Calculated properties

| crystal | symmetry | system | method | remark | result | measured |
|---|---|---|---|---|---|---|
| MoPd5 | Cmmm | - | HSE06 | - | DOS near E_F (about ±0.2 eV) 0.549 states/eV per atom | - |
| SrTiPt | P4/nmm | - | LAK | - | DOS near E_F (about ±0.2 eV) 0.996 states/eV per atom | - |
| Sc3PdAl3Si2 | P-62m | - | HSE06 | - | DOS near E_F (about ±0.2 eV) 0.311 states/eV per atom | - |
| Au2HgSnSeTe3 | Cm | - | LDA (VWN) | - | DOS near E_F (about ±0.2 eV) 0.169 states/eV per atom | - |
| monoclinic Al2As5B2In | Cm | - | PBEsol | doubtful: the gap is so narrow that the bands may be inverted | orientationally averaged effective hole mass (harmonic average) 0.290 m_e | - |
| GeSi5 | Imm2 | at 2 GPa | PBEsol | - | lowest optical phonon frequency at Γ (imaginary shown as negative) 108.4 cm⁻¹; mean κ_lat (T = 300 K) 53.08 W/(m·K); average lattice thermal conductivity of the isotopically pure crystal at 300 K 57.68 W/(m·K) | - |
| Cu2ZnSiO4 | C2/m | - | PBE0 | - | theoretical E_g (direct) 3.815 eV; Voigt–Reuss–Hill shear modulus 61.83 GPa; E_VRH 164.8 GPa; isotropic Poisson ratio (VRH) 0.333; speed of sound (longitudinal, polycrystalline) 6.598 km/s; S-wave velocity of the polycrystalline material 3.302 km/s | - |
| monoclinic Br2CsFSn | P2_1/m | - | PBEsol | - | Voigt–Reuss–Hill shear modulus 8.00 GPa; E_VRH 20.43 GPa; isotropic Poisson ratio (VRH) 0.278; speed of sound (longitudinal, polycrystalline) 2.349 km/s; S-wave velocity of the polycrystalline material 1.303 km/s; elastic Debye temperature θ_D 138.5 K | - |
| TaWSe3Te | P3m1 | -1.5% biaxial strain in the (0001) plane | r²SCAN+rVV10 | - | cell parameter a 3.378 Å; unit-cell parameter c 13.42 Å; mass per unit volume 9.129 g cm⁻³; mean nearest-neighbour distance 2.586 Å; smallest first-neighbour distance of selenium 2.546 Å; longest Se bond length in the first coordination shell 2.555 Å | - |
| orthorhombic Al2GaN3 | Imm2 | at 5 GPa | DD-PBE0 | - | theoretical E_g (direct) 5.143 eV | Al2GaN3 (alloy, P63mc): band gap 4.87 eV (film, optical transmittance and reflectance) |
| rhombohedral CdGa4P4Se | R3m | +0.5% uniaxial strain along [0001] | DD-r²SCANH | - | theoretical E_g (direct) 2.265 eV | - |
| cubic AsAuPt6 | Fm-3m | - | PBEsol | without LO-TO splitting | maximum zone-center phonon frequency (no LO-TO splitting) 193 cm⁻¹ | - |